Simulation summary

Within PET-OMat-S (machine-learned potential), Pb3Bi2 (space group P-3m1) (remark: doubtful: it relaxed to a cell whose proportions differ from the given one's by over 8%) is found to have a shear modulus (VRH average) of 3.50 GPa, a Young's modulus (Voigt–Reuss–Hill average) of 10.17 GPa, a c11 of 44.54 GPa, a c12 of 38.42 GPa, a c13 of 26.80 GPa and a c33 of 44.27 GPa.

scandium tantalate (space group Cmmm, no. 65) was studied in MACE-MPA-0 (machine-learned potential), where its shear modulus (VRH average) equals 89.83 GPa and its Young's modulus (Voigt–Reuss–Hill average) equals 232.4 GPa.

tin telluride (space group Fm3̄m, no. 225) (cell parameters taken from GeTe) was studied in PBE, where its shear modulus (VRH average) equals 34.05 GPa, its Young's modulus (Voigt–Reuss–Hill average) equals 90.53 GPa, its c11 equals 237.5 GPa, its c12 equals 13.83 GPa, its c44 equals 10.79 GPa and its Hill-averaged Poisson ratio equals 0.329.

CoAg2Al3 (space group P3m1) was studied in EAM (force field) (remark: doubtful: it relaxed to a cell whose proportions differ from the given one's by over 8%), where its shear modulus (VRH average) equals 34.09 GPa, its Young's modulus (Voigt–Reuss–Hill average) equals 92.05 GPa, its c11 equals 170.6 GPa, its c12 equals 91.47 GPa, its c13 equals 65.32 GPa and its c33 equals 144.4 GPa.

ordered Hf₀.₂₅Zr₀.₂₅Ti₀.₅Si (space group Pm, no. 6) was studied in SevenNet-0 (machine-learned potential), where its shear modulus (VRH average) equals 62.77 GPa, its Young's modulus (Voigt–Reuss–Hill average) equals 163.8 GPa, its Hill-averaged Poisson ratio equals 0.305, its longitudinal wave speed c_L in a polycrystal equals 6.057 km/s, its polycrystalline transverse sound velocity equals 3.211 km/s and its Debye temperature derived from elastic moduli equals 421.5 K.

Sn₂C₅Si (space group R3m, no. 160) was studied in PET-OMAD-S (machine-learned potential), where its shear modulus (VRH average) equals 44.83 GPa, its Young's modulus (Voigt–Reuss–Hill average) equals 122.2 GPa, its c11 equals 206.9 GPa, its c12 equals 153.4 GPa, its c13 equals 69.19 GPa and its c33 equals 350.4 GPa.

Within PET-MAD-S 1.6 (machine-learned potential), Ga4PAs3 (space group Amm2) (on the lattice of In4PAs3) is found to have a shear modulus (VRH average) of 31.51 GPa, a Young's modulus (Voigt–Reuss–Hill average) of 66.31 GPa, a Hill-averaged Poisson ratio of 0.052, a longitudinal wave speed c_L in a polycrystal of 4.082 km/s, a polycrystalline transverse sound velocity of 2.805 km/s and a Debye temperature derived from elastic moduli of 300.4 K.

ordered SnS₀.₅Se₀.₅ (space group P4/mmm, no. 123) (cell parameters taken from Cd₂SSe) was studied in PW91, where its shear modulus (VRH average) equals 37.57 GPa, its Young's modulus (Voigt–Reuss–Hill average) equals 101.0 GPa, its c11 equals 159.5 GPa, its c12 equals 136.9 GPa, its c13 equals 27.95 GPa and its c33 equals 270.5 GPa.

Within SevenNet-0 (machine-learned potential), ordered Ga₀.₈Al₀.₂P (space group Cm, no. 8) is found to have a shear modulus (VRH average) of 28.26 GPa, a Young's modulus (Voigt–Reuss–Hill average) of 75.12 GPa, a Hill-averaged Poisson ratio of 0.329, a Vickers hardness predicted by an empirical model of 4.267 GPa, a longitudinal wave speed c_L in a polycrystal of 5.504 km/s and a polycrystalline transverse sound velocity of 2.777 km/s.

Within PET-OMAD-S (machine-learned potential), Ta2Zr2C3Si (space group R3m) is found to have a shear modulus (VRH average) of 90.51 GPa, a Young's modulus (Voigt–Reuss–Hill average) of 235.8 GPa, a c11 of 338.8 GPa, a c12 of 115.1 GPa, a c13 of 144.2 GPa and a c33 of 308.4 GPa.

Ba₂ZrSnO₆ (barium zirconium tin oxide) (space group P4/mmm, no. 123) was studied in PBE, where its shear modulus (VRH average) equals 89.93 GPa, its Young's modulus (Voigt–Reuss–Hill average) equals 223.0 GPa, its c11 equals 269.9 GPa, its c12 equals 77.41 GPa and its c13 equals 79.29 GPa.

Within EAM (force field), Pt₂AgCu₅ intermetallic (space group Cmmm, no. 65) is found to have a shear modulus (VRH average) of 33.59 GPa and a Young's modulus (Voigt–Reuss–Hill average) of 92.87 GPa.

PtCo₂NiSi₈ (platinum cobalt nickel silicide) (space group C2/m, no. 12) was studied in GFN1-xTB (tight binding), where its shear modulus (VRH average) equals 27.25 GPa, its Young's modulus (Voigt–Reuss–Hill average) equals 76.44 GPa, its Hill-averaged Poisson ratio equals 0.403, its longitudinal wave speed c_L in a polycrystal equals 5.490 km/s, its polycrystalline transverse sound velocity equals 2.216 km/s and its Debye temperature derived from elastic moduli equals 303.8 K.

CaPbTi₂O₆ (calcium lead titanium oxide) (space group Pmm2, no. 25) was studied in SevenNet-0 (machine-learned potential) (remark: doubtful: it relaxed to a cell whose proportions differ from the given one's by over 8%), where its shear modulus (VRH average) equals 36.63 GPa and its Young's modulus (Voigt–Reuss–Hill average) equals 92.73 GPa.

Within PET-MAD-S 1.6 (machine-learned potential), NbWMoSi6 (space group Fmm2) is found to have a shear modulus (VRH average) of 157.9 GPa, a Young's modulus (Voigt–Reuss–Hill average) of 366.8 GPa, a Hill-averaged Poisson ratio of 0.161, a longitudinal wave speed c_L in a polycrystal of 7.317 km/s, a polycrystalline transverse sound velocity of 4.650 km/s and a Debye temperature derived from elastic moduli of 636.6 K.

Within LDA, Rb2Cs2PBr (space group R-3m) (on the lattice of Rb2Cs2PCl) is found to have a shear modulus (VRH average) of 4.81 GPa, a Young's modulus (Voigt–Reuss–Hill average) of 13.14 GPa, a c11 of 28.39 GPa, a c12 of 14.76 GPa and a c13 of 13.27 GPa.

Within GFN1-xTB (tight binding), ordered Si₀.₅Sn₀.₅ (space group Pmma, no. 51) is found to have a shear modulus (VRH average) of 21.27 GPa, a Young's modulus (Voigt–Reuss–Hill average) of 57.93 GPa, a Hill-averaged Poisson ratio of 0.362, a Vickers hardness predicted by an empirical model of 3.212 GPa, a longitudinal wave speed c_L in a polycrystal of 4.652 km/s and a polycrystalline transverse sound velocity of 2.167 km/s.

Within SevenNet-l3i5 (machine-learned potential), PtNi3Ge2Si2 (space group Pm) is found to have a shear modulus (VRH average) of 43.14 GPa and a Young's modulus (Voigt–Reuss–Hill average) of 117.9 GPa.

Fe₂CoPt₅ intermetallic (space group P4/mmm, no. 123) was studied in PET-OMat-S (machine-learned potential), where its shear modulus (VRH average) equals 90.63 GPa, its Young's modulus (Voigt–Reuss–Hill average) equals 231.7 GPa, its c11 equals 336.5 GPa, its c12 equals 66.18 GPa, its c13 equals 128.5 GPa and its c33 equals 248.2 GPa.

PTaF₈ (space group Cmmm, no. 65) was studied in PET-MAD-S 1.6+D3(BJ) (machine-learned potential), where its shear modulus (VRH average) equals 8.30 GPa and its Young's modulus (Voigt–Reuss–Hill average) equals 20.90 GPa.

face-centered cubic nickel was studied in PET-OMat-S (machine-learned potential), where its shear modulus (VRH average) equals 93.11 GPa, its Young's modulus (Voigt–Reuss–Hill average) equals 242.9 GPa, its c11 equals 283.7 GPa, its c12 equals 168.2 GPa and its c44 equals 128.3 GPa. Experiment gives Ni (Fm-3m) a shear modulus of 80 GPa, a Young's modulus of 218 GPa (mean of published measurements), a C11 of 250.8 GPa (fcc, single crystal, 300 K, adiabatic), a C12 of 153 GPa (298 K) and a C44 of 125 GPa (single crystal, 300 K).

Be₂PI (space group P3m1, no. 156) (cell parameters taken from Be₂AsI) was studied in LDA (remark: doubtful), where its shear modulus (VRH average) equals 25.21 GPa, its Young's modulus (Voigt–Reuss–Hill average) equals 61.26 GPa, its c11 equals 126.6 GPa, its c12 equals 31.23 GPa, its c13 equals 3.38 GPa and its c33 equals 44.63 GPa.

Within MACE-MPA-0+D3(BJ) (machine-learned potential), ordered InTe₀.₂₅Se₀.₂₅S₀.₅ (space group P3m1, no. 156) is found to have a shear modulus (VRH average) of 12.22 GPa, a Young's modulus (Voigt–Reuss–Hill average) of 31.49 GPa, a c11 of 60.84 GPa, a c12 of 22.70 GPa, a c13 of 10.24 GPa and a c33 of 31.72 GPa.

SnSi4C5 (space group P3m1) was studied in PET-OMAD-S+D3(BJ) (machine-learned potential), where its shear modulus (VRH average) equals 148.7 GPa, its Young's modulus (Voigt–Reuss–Hill average) equals 357.3 GPa, its c11 equals 419.0 GPa, its c12 equals 107.2 GPa, its c13 equals 60.72 GPa and its c33 equals 499.8 GPa.